DFT results

## hcp cobalt
r²SCAN results
remark: doubtful: the result may have an error that comes from the set-up or the analysis; without LO-TO splitting
highest Γ-point phonon frequency: 120 cm⁻¹

## InS (Pnnm), +1.2% biaxial strain in the (100) plane
GGA-PBE results
remark: without LO-TO splitting
highest Γ-point phonon frequency: 313 cm⁻¹
experimental value: unstrained InS (Pnnm): highest zone-centre phonon 317.6 cm⁻¹ (single crystal, 300 K, Raman scattering)

## AuAgO (Cmme)
GGA-PBEsol results
remark: without LO-TO splitting
highest Γ-point phonon frequency: 593 cm⁻¹

## Sn$_{3}$SeTe$_{2}$ (P-3m1), under biaxial strain of -1.5% in the (0001) plane
PET-OMAD-S (machine-learned potential) results
remark: without LO-TO splitting
highest Γ-point phonon frequency: 138 cm⁻¹

## HgCsIBr$_{2}$ (P4/mmm)
PET-OMAD-S (machine-learned potential) results
remark: without LO-TO splitting
highest Γ-point phonon frequency: 142 cm⁻¹

## InNi$_{2}$Mg (Fm-3m), same cell size and shape as MgAg$_{2}$In
GGA-PBEsol results
remark: without LO-TO splitting
highest Γ-point phonon frequency: 179 cm⁻¹

## CaVAsBr (Pmm2)
PET-OMat-S (machine-learned potential) results
remark: without LO-TO splitting
highest Γ-point phonon frequency: 237 cm⁻¹

## Ag3Co3Sn2 (R3m)
SevenNet-l3i5 (machine-learned potential) results
remark: without LO-TO splitting
highest Γ-point phonon frequency: 194 cm⁻¹

## GaBaGeH (P3m1), under biaxial strain of +4.5% in the (11-20) plane
PBE+D3 results
remark: without LO-TO splitting
highest Γ-point phonon frequency: 988 cm⁻¹

## In$_{2}$Cd$_{3}$O$_{6}$ (R3m)
SevenNet-0 (machine-learned potential) results
remark: without LO-TO splitting
highest Γ-point phonon frequency: 514 cm⁻¹

## NbTaK$_{2}$O$_{6}$ (P4/mmm)
GGA-PBEsol results
remark: without LO-TO splitting
highest Γ-point phonon frequency: 820 cm⁻¹

## NiLi (Pm-3m)
GGA-PBEsol results
remark: without LO-TO splitting
highest Γ-point phonon frequency: 453 cm⁻¹

## ordered Mg$_{0.5}$Zn$_{0.5}$I$_{2}$ (P2/m)
PBE+D3(BJ) results
remark: without LO-TO splitting
highest Γ-point phonon frequency: 248 cm⁻¹

## CdGeBr$_{6}$ (R3)
PBE+D3(BJ) results
remark: without LO-TO splitting
highest Γ-point phonon frequency: 221 cm⁻¹

## GeO (germanium monoxide) (P4/nmm), under an applied pressure of 1 GPa
DFT-LDA results
remark: without LO-TO splitting
highest Γ-point phonon frequency: 526 cm⁻¹

## In7P4As3 (R3m)
PET-OMat-S (machine-learned potential) results
remark: without LO-TO splitting
highest Γ-point phonon frequency: 306 cm⁻¹

## WZ gallium arsenide
GGA-PBE results
remark: without LO-TO splitting
highest Γ-point phonon frequency: 258 cm⁻¹
experimental value: GaAs (P63mc): highest zone-centre phonon 267 cm⁻¹ (nanostructure, Raman scattering at room temperature)

## layered lithium niobite, under biaxial strain of -2% in the (11-20) plane
GGA-PBEsol results
remark: without LO-TO splitting
highest Γ-point phonon frequency: 722 cm⁻¹

## ordered Mg$_{0.5}$Zn$_{0.5}$O (R-3m), under biaxial strain of -2.4% in the (0001) plane
GGA-PBE results
remark: without LO-TO splitting
highest Γ-point phonon frequency: 544 cm⁻¹

## Pb3C2Ge (I-4m2)
GGA-PBE results
remark: without LO-TO splitting
highest Γ-point phonon frequency: 447 cm⁻¹

## ordered Si$_{0.5}$Ge$_{0.5}$ (Pmm2)
Tersoff (force field) results
remark: without LO-TO splitting
highest Γ-point phonon frequency: 506 cm⁻¹
experimental value: Si0.5Ge0.5 (diamond-type random alloy, Fd-3m): highest zone-centre phonon 490 cm⁻¹ (film, 300 K, Raman scattering)

## TiSnPb$_{2}$O$_{6}$ (P4mm)
SevenNet-l3i5 (machine-learned potential) results
remark: without LO-TO splitting
highest Γ-point phonon frequency: 704 cm⁻¹

## CuPdTi$_{2}$ (Pmm2)
MACE-MPA-0 (machine-learned potential) results
remark: without LO-TO splitting
highest Γ-point phonon frequency: 232 cm⁻¹

## Ge$_{3}$S$_{2}$Se (P-3m1)
GGA-PBEsol results
remark: without LO-TO splitting
highest Γ-point phonon frequency: 254 cm⁻¹

## B2 RuZr, under biaxial strain of +2.4% in the (001) plane, other dimensions fixed
r²SCAN results
remark: without LO-TO splitting
highest Γ-point phonon frequency: 168 cm⁻¹

## Ga$_{2}$InNAs$_{2}$ (P3m1)
PET-OMAD-S (machine-learned potential) results
remark: without LO-TO splitting
highest Γ-point phonon frequency: 512 cm⁻¹

## Ag$_{2}$FBr (R-3m)
PET-MAD-S 1.6 (machine-learned potential) results
remark: without LO-TO splitting
highest Γ-point phonon frequency: 168 cm⁻¹

## cubic strontium fluoride
GGA-PBEsol results
remark: without LO-TO splitting
highest Γ-point phonon frequency: 283 cm⁻¹
experimental value: highest zone-centre phonon 383 cm⁻¹ (fluorite, 300 K)

## Ag$_{3}$Cl$_{2}$Br (Immm)
PET-OMat-S (machine-learned potential) results
remark: without LO-TO splitting
highest Γ-point phonon frequency: 153 cm⁻¹

## AuCs$_{2}$AsI$_{6}$ (P4/mmm)
MACE-MPA-0 (machine-learned potential) results
remark: without LO-TO splitting
highest Γ-point phonon frequency: 117 cm⁻¹

## Cd4SSeTe2 (Pm)
Stillinger-Weber (force field) results
remark: without LO-TO splitting
highest Γ-point phonon frequency: 339 cm⁻¹

## hexagonal mercuric oxide
PBE+D3(BJ) results
remark: without LO-TO splitting
highest Γ-point phonon frequency: 552 cm⁻¹